Calculated properties

RhMgSi (space group P-62m, #189), using the MgRhGa cell parameters; optB88-vdW; density of states N(E) averaged over approximately E_F ± 0.2 eV: 0.384 states/eV per atom
Zn2Pt2Rh2NbTi (space group C222, #21); PBEsol; density of states N(E) averaged over approximately E_F ± 0.2 eV: 0.363 states/eV per atom; G_VRH: 83.60 GPa; Hill Young's modulus E_H: 223.3 GPa; Poisson's ratio (Voigt–Reuss–Hill average): 0.336; polycrystalline longitudinal elastic wave velocity v_l: 5.191 km s⁻¹; speed of sound (shear waves, polycrystal): 2.582 km s⁻¹
D1a Ni4Mo; BEEF-vdW; density of states N(E) averaged over approximately E_F ± 0.2 eV: 1.087 states/eV per atom
Fe3Ge (space group Pm-3m, #221), (001)-plane biaxial strain: +0.8%; LDA; density of states N(E) averaged over approximately E_F ± 0.2 eV: 0.939 states/eV per atom; mean magnitude of the group velocity on the Fermi surface: 2.125 10⁵ m/s; electron spin polarization in an energy window around E_F: -67.65 %; largest single-site spin moment (m_max): 2.168 μB [experiment: unstrained Fe3Ge (Pm-3m): ordered moment = 2.2 μB (for Fe, by magnetisation measurements)]